DFT results

Crystal & Symmetry & Case & Theory & Calculated band gap [eV] & experiment \\
\hline
CdZnSSe(11$\bar{2}$0) slab & R3m & slab thickness = 4.0 Å & PBE & 2.6 & Cd0.5Zn0.5S0.5Se0.5 (wurtzite, P63mc): band gap 2.43 eV (film, 300 K, optical transmission) \\